Compound & Symmetry & Case & Functional & Remark & Highest zone-center phonon frequency [cm-1] & observed \\
\hline
FrNbRb$_{2}$Te$_{4}$ & I$\bar{4}$2m, #121 & - & PET-MAD-S 1.6 (machine-learned potential) & without LO-TO splitting & 251 & - \\
InO$_{3}$Sn & P$\bar{3}$1m, #162 & - & DFT-PBEsol & without LO-TO splitting & 684 & - \\
Co$_{4}$NiPt$_{2}$Rh & P4/mmm, #123 & - & DFT-PBEsol & without LO-TO splitting & 264 & - \\
Ag$_{2}$Cl$_{6}$NaP & R3, #146 & - & SevenNet-0+D3(BJ) (machine-learned potential) & without LO-TO splitting & 446 & - \\
In$_{2}$PdRh & Fm$\bar{3}$m, #225 & - & HISS & without LO-TO splitting & 160 & - \\
FeNi$_{5}$Pd & Imm2, #44 & - & SevenNet-0 (machine-learned potential) & without LO-TO splitting & 279 & - \\
powellite (calcium molybdate) & - & +2% biaxial strain in the (001) plane, other dimensions held & DFT-PBEsol & without LO-TO splitting & 865 & unstrained CaMoO4 (scheelite, I41/a): highest zone-centre phonon = 880 cm⁻¹ (powder, Raman) \\
rock-salt cadmium(II) oxide & - & +2.25% uniaxial strain along [001] & DFT-PBEsol & without LO-TO splitting & 279 & unstrained CdO (rocksalt, Fm-3m): highest zone-centre phonon = 262 cm⁻¹ (infrared measurements) \\
Cr$_{2}$N$_{5}$Ti$_{2}$V & R3m, #160 & - & SevenNet-l3i5 (machine-learned potential) & without LO-TO splitting & 593 & - \\
InSc₂YAs & P4/mmm & - & SevenNet-0 (machine-learned potential) & without LO-TO splitting & 399 & - \\
Ca2Ni3As & R-3m & - & PET-OMat-S (machine-learned potential) & without LO-TO splitting & 233 & - \\
Sn2LaTaO6 & R-3 & - & SevenNet-l3i5 (machine-learned potential) & without LO-TO splitting & 717 & - \\
BiCd$_{2}$O$_{6}$Sb & R$\bar{3}$, #148 & - & MACE-MPA-0 (machine-learned potential) & without LO-TO splitting & 646 & - \\
Co$_{2}$Pu & Fd$\bar{3}$m, #227 & - & DFT-PBEsol & doubtful; without LO-TO splitting & 288 & - \\
SrNiO3 & P63mc & - & PET-OMat-S (machine-learned potential) & without LO-TO splitting & 638 & - \\
CoCs$_{2}$FSSe & Cm, #8 & - & DFT-PBEsol & doubtful: it relaxed to a cell whose proportions differ from the given one's by over 8%; without LO-TO splitting & 316 & - \\
C$_{6}$H$_{16}$ClN & P31c, #159 & at 0.5 GPa & CHGNet 0.3.0+D3(BJ) (machine-learned potential) & without LO-TO splitting & 3010 & - \\
CaCuRbS$_{2}$ & Cmme, #67 & - & DFT-PBEsol & without LO-TO splitting & 413 & - \\
MgMo$_{2}$O$_{8}$Zn & P2, #3 & - & CHGNet 0.3.0 (machine-learned potential) & without LO-TO splitting & 789 & - \\
MoPd$_{8}$ & I4/mmm, #139 & - & MACE-MPA-0 (machine-learned potential) & without LO-TO splitting & 187 & - \\
Be$_{2}$Hf & P6/mmm, #191 & +1.5% uniaxial strain along [11-20] & PET-MAD-S 1.6 (machine-learned potential) & without LO-TO splitting & 586 & - \\
C$_{2}$Cl$_{4}$N$_{3}$P & Cmcm, #63 & - & DFT (LDA) & without LO-TO splitting & 1561 & - \\
Hg$_{3}$Se$_{4}$Zn & Amm2, #38 & - & DFT-PBEsol & without LO-TO splitting & 189 & - \\
scandium aluminate (ScAlO$_{3}$) & R$\bar{3}$, #148 & - & MACE-MPA-0 (machine-learned potential) & without LO-TO splitting & 707 & - \\